Computed values

GGA-PBEsol gives Au2PdIn3Sn6 (Cm, monoclinic) (-1.5% biaxial strain parallel to (100)) an average volume per atom of 25 Å³/atom.

GGA-PBE gives ordered In0.5Ga0.5As (P3m1, trigonal) (-1.5% biaxial strain parallel to (11-20)) an average volume per atom of 26 Å³/atom.

GGA-PBE gives rock-salt ScSb (Fm-3m) an average volume per atom of 26 Å³/atom. Experiment gives it a volume of 25.05 Å³/atom (diffraction).

GFN1-xTB (tight binding) gives epsilon-Ti2N (P4_2/mnm, tetragonal) an average volume per atom of 12 Å³/atom. As measured, Ti2N (P42/mnm) has a volume of 12.37 Å³/atom (diffraction).

PW91 gives WTi2VO8 (Pmmm, orthorhombic) (ε_[100] = -1.5%, uniaxial) an average volume per atom of 11 Å³/atom.

GGA-PBEsol gives TaW2Mo3N6 (P3m1) (-0.75% biaxial strain in the (11-20) plane) an average volume per atom of 12 Å³/atom.

WC gives ordered Mg0.5Zn0.5O (P3m1, trigonal) (-2% biaxial strain parallel to (0001)) an average volume per atom of 12 Å³/atom.

PET-OMat-S (machine-learned potential) predicts that Pt2Al3 (P-3m1) (at 8 GPa) has an average volume per atom of 16 Å³/atom.

MACE-MPA-0 (machine-learned potential) predicts that KTiS2 (R-3m, rhombohedral) (-3% biaxial strain parallel to (11-20)) has an average volume per atom of 20 Å³/atom.

PET-OMat-S (machine-learned potential) gives Hf3Zr2C4N (Cm, monoclinic) (-1% biaxial strain parallel to (100)) an average volume per atom of 12 Å³/atom.

revTPSS predicts that stishovite (SiO2) (P4_2/mnm, tetragonal) has an average volume per atom of 8 Å³/atom. As measured, it has a volume of 7.77 Å³/atom (diffraction).

GGA-PBEsol predicts that Pb3HgSnS5 (I4mm, tetragonal) (under 2 GPa) has an average volume per atom of 24 Å³/atom.

GGA-PBE gives NiCr2Mn2Ge4 (Cmce, orthorhombic) an average volume per atom of 14 Å³/atom.

PBE+D3 gives InGaSSe (R3m, rhombohedral) (-0.8% biaxial strain parallel to (0001)) an average volume per atom of 26 Å³/atom.

PET-OMat-S (machine-learned potential) gives CdHgSe2 (P-4m2) (-1.5% biaxial strain in the (001) plane) an average volume per atom of 30 Å³/atom.

GGA-PBEsol gives SnCdS2 (P4/mmm, tetragonal) an average volume per atom of 22 Å³/atom.

GGA-PBEsol gives α-Al2O3 (R-3c, rhombohedral) (under 2 GPa) an average volume per atom of 8 Å³/atom. Experiment gives Al2O3 (R-3c) at ambient pressure a volume of 8.47 Å³/atom (diffraction).

revPBE gives PbSrTi2O6 (P4/mmm, tetragonal) (under 20 GPa) an average volume per atom of 11 Å³/atom.

PET-OMat-S (machine-learned potential) predicts that cubic InP (F-43m, cubic) has an average volume per atom of 26 Å³/atom. In the lab, InP (F-43m) shows a volume of 25.27 Å³/atom (diffraction).

GGA-PBEsol predicts that ordered Sn0.75Si0.25O2 (P2/m, monoclinic) (under 20 GPa) has an average volume per atom of 10 Å³/atom.

optB88-vdW predicts that hcp La (P6_3/mmc, hexagonal) has an average volume per atom of 37 Å³/atom. Experimentally, La (Fm-3m) has a volume of 37.30 Å³/atom (diffraction).

PET-OMat-S (machine-learned potential) gives TiNbC2 (Fd-3m, cubic) an average volume per atom of 11 Å³/atom.

MACE-MPA-0 (machine-learned potential) predicts that CsKH4SO5 (Cm, monoclinic) has an average volume per atom of 16 Å³/atom.

EAM (force field) gives Fe3PtNi2 (C2/m, monoclinic) (+1% biaxial strain parallel to (001)) an average volume per atom of 12 Å³/atom.